DFT results

HSE06 run on NiSb2O4 (No. 135) finished: calculated band gap = 2.96 eV
r²SCAN run on LiNd(SO4)2 (P-1) (remark: 4f levels left out) finished: calculated band gap = 5.86 eV
HSE06 run on GdNaI4 (No. 13) finished: calculated band gap = 3.83 eV
DD-r2SCANH with spin-orbit coupling run on In5As3S3 (No. 8) finished: calculated band gap = 1.61 eV
DD-RSH-CAM with spin-orbit coupling run on Hf5K4O12 (No. 164) finished: calculated band gap = 6.08 eV
DD-RSH-CAM run on AgTbBaS3 (No. 12) (remark: 4f levels left out) finished: calculated band gap = 2.29 eV
HSE06 run on SrGaSiH (P3m1) finished: calculated band gap = 0.92 eV
HSE06 run on GaCdSbS (No. 160) finished: calculated band gap = 0.91 eV
r²SCAN run on ScCo2Ga (Fm-3m) finished: calculated band gap = 0.00 eV
HSE06 run on Bi16Al31MoP16 (No. 5) finished: calculated band gap = 0.91 eV
HSE06 run on NiSc7Br12 (R-3) finished: calculated band gap = 0.94 eV
DD-r2SCANH with spin-orbit coupling run on V2Ba3S8 (No. 166) finished: calculated band gap = 2.43 eV
HSE06 run on NbCuCs2S4 (No. 70) finished: calculated band gap = 2.98 eV
r²SCAN run on BaZn11 (I41/amd) finished: calculated band gap = 0.00 eV
PBEsol run on V2TaC2 (No. 166) finished: calculated band gap = 0.00 eV
r²SCAN run on Zn2TeS (No. 8) finished: calculated band gap = 1.62 eV [experiment: ZnS0.5Te0.5 (alloy): band gap 2.36 eV]
an optimally tuned hybrid with spin-orbit coupling run on HfCuRbS3 (No. 63) finished: calculated band gap = 2.10 eV [experiment: band gap 1.7 eV (powder, diffuse reflectance)]
r²SCAN run on SnGa2Nb5 (No. 69) finished: calculated band gap = 0.00 eV
HSE06 run on InCd2LiSe4 (No. 31) finished: calculated band gap = 2.13 eV
HSE06 run on GaSiSe (No. 166) finished: calculated band gap = 1.59 eV
G0W0 with spin-orbit coupling run on Al2Ge2O7 (No. 15) finished: calculated band gap = 7.01 eV
HSE06 run on Zn8Te7Se (P-42m) finished: calculated band gap = 2.22 eV
GW (G₀W₀@r2SCAN) run on NdCsS2 (No. 194), start: r²SCAN (remark: 4f levels left out) finished: calculated band gap = 3.88 eV
HSE06 run on NiRb2O2 (No. 139) finished: calculated band gap = 4.07 eV